trigonal Nb₃SBr₇ in P3m1, freestanding sheet, 3 monolayers by HSE06+D3(BJ) (remark: doubtful: the run may have ended in a false, metastable or unconverged electronic or spin state) => ionization potential (IP) 6.5 eV
(100)-oriented orthorhombic Zn₂CdS₃ surface in Imm2, 3.9 Å slab by r2SCAN+D4 => ionization potential (IP) 6.3 eV
(11-20)-oriented rhombohedral ZnHg₃MgTe₅ surface in R3m, 9.1 Å slab by PBEsol => ionization potential (IP) 5.1 eV
Ba2AuO2I in R-3m, (11-20) surface, 8.7 Å film by sX-LDA => ionization potential (IP) 5.0 eV
(11-20)-oriented trigonal Cd₂MgS₂Te surface in P3m1, 6.4 Å slab by PBEsol+D3 => ionization potential (IP) 5.5 eV
(11-20)-oriented trigonal BiSrCsBr₆ surface in P312, 3.8 Å slab by PBEsol => ionization potential (IP) 6.3 eV
(100)-oriented orthorhombic HgCdOSe surface in Pca2₁, 16.7 Å slab by HSE12s+SOC (remark: doubtful: this k-mesh is coarse for a metal) => ionization potential (IP) 5.8 eV
(11-20)-oriented trigonal Cd₂Mg₂S₃Te surface in P3m1, 10.5 Å slab by LDA => ionization potential (IP) 5.5 eV
HfGeO4 in P4/nbm, (100) surface, 5.1 Å film by PBEsol => ionization potential (IP) 7.4 eV
Rb2NbO3F, (100) film, about 10 Å thick by HSE06 => ionization potential (IP) 4.6 eV
(100)-oriented orthorhombic Zn₂MgO₃ surface in Pmn2₁, 9.7 Å slab by HSE06 => ionization potential (IP) 6.6 eV
(001)-oriented monoclinic NbSr₂N₃ surface in C2/c, 18.7 Å slab by PBEsol => ionization potential (IP) 4.1 eV
WTiO4 in Pmc21, (110) surface, 7.2 Å film by BLYP => ionization potential (IP) 4.4 eV
(010)-oriented monoclinic BeCs₂O₂ surface in C2/m, 11.7 Å slab by HSEsol => ionization potential (IP) 3.7 eV
(100)-oriented tetragonal ZnCd₄Te₅ surface in I-4, 15.2 Å slab by N12-SX => ionization potential (IP) 5.4 eV
(110)-oriented tetragonal ZnMg₅O₆ surface in P-4m2, 7.9 Å slab by PBEsol => ionization potential (IP) 5.0 eV
(010)-oriented monoclinic MgSiPAs surface in Cc, 16.5 Å slab by HSE06 => ionization potential (IP) 5.8 eV
(010)-oriented orthorhombic ZnBeS₂ surface in Pmn2₁, 14.5 Å slab by HSE12s => ionization potential (IP) 6.7 eV
(001)-oriented monoclinic Cd₃O₂Cl₂ surface in P2₁/c, 8.9 Å slab by r2SCAN => ionization potential (IP) 6.7 eV
orthorhombic NaH₃O₂ in Pbca, freestanding sheet, 1L nanosheet by HISS => ionization potential (IP) 7.5 eV
rhombohedral Bi₂MgTe₄ in R-3m, freestanding sheet, 2 monolayers by GAM => ionization potential (IP) 4.8 eV
(11-20)-oriented rhombohedral PrCsS₂ surface in R-3m, 4.2 Å slab by r2SCAN => ionization potential (IP) 4.1 eV
RbMoPO5Cl in P4/nmm, (100) surface, 6.5 Å film by SOGGA => ionization potential (IP) 4.4 eV
(11-20)-oriented rhombohedral magnesium zirconate surface in R-3, 5.3 Å slab by HSE06 => ionization potential (IP) 7.8 eV
(010)-oriented orthorhombic GaIn₄AsSb₄ surface in Imm2, 9.0 Å slab by HSE06 => ionization potential (IP) 4.9 eV
(110)-oriented cubic zinc telluride surface in F-43m, 4.3 Å slab by PBEsol => ionization potential (IP) 5.3 eV [measured: ionisation energy = 5.75 eV ((110) face)]
rhombohedral Bi₂S₂Te in R-3m, freestanding sheet, 2 monolayers by r2SCAN+D3(BJ) => ionization potential (IP) 6.4 eV
(100)-oriented tetragonal InMg₂NaSe₄ surface in I-42m, 9.4 Å slab by PBEsol+D3 => ionization potential (IP) 5.2 eV
(100)-oriented tetragonal NbNaKOF₅ surface in P4/nmm, 11.9 Å slab by HSE06 => ionization potential (IP) 9.3 eV
(001)-oriented rock-salt sodium hydride surface, 7.2 Å slab by LDA => ionization potential (IP) 4.3 eV
(10-10)-oriented trigonal Ga₃As₂Sb surface in P31m, 18.5 Å slab by HISS => ionization potential (IP) 5.2 eV
(100)-oriented tetragonal Hg₃STe₂ surface in I-4m2, 6.7 Å slab by HSE06 => ionization potential (IP) 5.4 eV